When LaPt<sub>3</sub>RhRu (Imma) is calculated with r2SCAN, the elastic Debye temperature θ<sub>D</sub> is 301.0 K.
When AlMg<sub>2</sub>Zn (P4mm) is calculated with r2SCAN, the ρ<sub>calc</sub> is 3.186 g/cm³, the mean NN distance is 2.820 Å, the a-axis lattice constant is 3.007 Å, the lattice parameter c is 8.125 Å and the shortest Zn nearest-neighbor distance is 2.710 Å.
We ran HSE06 on ordered Mg<sub>0.4</sub>Cd<sub>0.4</sub>Hg<sub>0.2</sub>Te (Cm) (+1% (001) biaxial strain) and found that its calculated E<sub>gap</sub> is 1.71 eV.
We ran r2SCAN on Ca2PtRhSi2 (P21/m) (+0.75% biaxial strain in the (001) plane) and found that its density of electronic states g(E) within roughly 0.4 eV on either side of the Fermi level is 0.516 states/eV per atom, its strain energy per atom is 0.748 meV atom⁻¹ and its mean in-plane normal stress in the tension-positive convention is 0.888 GPa.
When AsCu<sub>2</sub>KO<sub>4</sub> (I222) is calculated with rMS-RPBEl (remark: doubtful: it relaxed to a cell whose proportions differ from the given one's by over 8%), the enthalpy of formation is -0.91 eV atom⁻¹.
We ran HSE06 on CoCuNi<sub>2</sub>Sn<sub>4</sub> (P-3m1) (lattice parameters set to Ni<sub>2</sub>AuCuSn<sub>4</sub> values) and found that its density of electronic states g(E) within roughly 0.2 eV on either side of the Fermi level is 0.448 states/eV per atom.
We ran PBEsol on Sr4Zr3SnO12 (P4/mmm) (at 2 GPa) and found that its conduction-band effective mass is 0.56 m_0.
When AgIn<sub>9</sub>Ni<sub>5</sub> (P31m) is calculated with HSE06, the atomic volume is 18.3 Å^3/atom.
We ran MACE-MPA-0 (machine-learned potential) on Al<sub>2</sub>Cd<sub>3</sub>Se<sub>6</sub> (R3) and found that its Hill-averaged shear modulus G<sub>H</sub> is 14.38 GPa, its Hill Young's modulus E<sub>H</sub> is 37.33 GPa, its elastic tensor component C<sub>11</sub> is 46.93 GPa, its elastic tensor component C<sub>12</sub> is 20.77 GPa, its elastic tensor component C<sub>13</sub> is 19.24 GPa and its elastic tensor component C<sub>33</sub> is 67.77 GPa.
When K2Ga2As3 (P21/c) (+2.25% uniaxial strain along [100]) is calculated with r2SCAN, the atomic volume is 26.5 Å^3/atom. When unstrained K2Ga2As3 (P21/c) is measured, the volume is 25.95 Å³/atom (diffraction).
We ran rev-vdW-DF2 on In3B3N4As2 (Amm2) and found that its atomic volume is 16.7 Å^3/atom.
When Ce<sub>2</sub>Pb<sub>3</sub>Pt<sub>4</sub>Zn (P-4m2) is calculated with LDA, the net magnetic moment μ is 0.13 μ_B/atom.
We ran PBEsol+DMFT on AuCu2GaS4 (I-42m) (+2% biaxial strain in the (001) plane) and found that its largest paramagnetic-state d-shell local moment at long times is 0.018 μ_B, its maximum equal-time d-shell moment is 0.414 μ_B and its quasiparticle mass enhancement 1/Z is 1.007.
When IrRu7 (Fm-3m) (+2.25% shear strain between [110] and [001]) is calculated with r2SCAN, the mean NN distance is 2.664 Å, the minimum first-shell distance around Ir is 2.664 Å and the longest Ir bond length in the first coordination shell is 2.707 Å.
We ran HSE06 on zircon-type lutetium orthovanadate and found that its enthalpy of formation is -3.15 eV atom⁻¹.
We ran r2SCAN+D3(BJ) on C<sub>22</sub>H<sub>18</sub>O<sub>2</sub> (P-1) (under 1 GPa) (remark: doubtful) and found that its hole conductivity effective mass (directional harmonic mean) is 3.498 m_0.